Simulation summary

HSE06@PBE run on BaCaYNbO6 (F-43m) finished: calculated band gap = 4.85 eV
DFT-PBE run on orthorhombic perovskite RbNbO3 finished: calculated band gap = 2.87 eV
DFT-PBEsol run on Mo2S3Se, sheet, +2% biaxial strain in its plane finished: calculated band gap = 1.38 eV
GFN1-xTB (tight binding) run on 19H-SiC (P3m1), +2.4% biaxial strain in the (0001) plane finished: calculated band gap = 2.24 eV; vs measured: unstrained SiC (4H, P63mc): band gap 3.23 eV (300 K)
PBE0 run on PbBi2TiO6 (R3) finished: calculated band gap = 3.70 eV
DFT (LDA) run on Ti (Fm-3m), -1.5% biaxial strain in the (110) plane finished: calculated band gap = 0.00 eV; vs measured: unstrained Ti (P63/mmc): band gap 0 eV (a metal, no gap)
DFT-PBEsol run on HfSn2GeO8 (Cmm2), -3% uniaxial strain along [100] finished: calculated band gap = 2.07 eV
DFT-r2SCAN run on KLaHf2O6 (P4/mmm) finished: calculated band gap = 3.96 eV
DFT-HSE06 run on WMoS4 (P-6m2), at 4 GPa finished: calculated band gap = 1.18 eV; vs measured: WMoS4 (alloy, P63/mmc) at ambient pressure: band gap 1.4 eV (photoluminescence at ambient conditions)
DFT-r2SCAN run on BaSrHf2O6 (Pmm2) finished: calculated band gap = 4.27 eV
DFT-PBEsol run on Ni5FeSn2 (Amm2), at 15 GPa finished: calculated band gap = 0.00 eV
GLLB-SC run on GeHf2O6 (C2), +3.6% biaxial strain in the (100) plane finished: calculated band gap = 8.01 eV
SCAN run on Ba2HfPbO6 (P4/mmm) finished: calculated band gap = 0.79 eV
DFT-PBEsol run on La2WO6 (I-42m), +2% biaxial strain in the (001) plane, other dimensions held finished: calculated band gap = 4.05 eV
HSE06@PBE run on parascandolaite (KMgF3), +1% biaxial strain in the (110) plane finished: calculated band gap = 9.08 eV
B3LYP run on PbZn3S4 (P3m1), on the lattice of CdZn3S4 finished: calculated band gap = 2.15 eV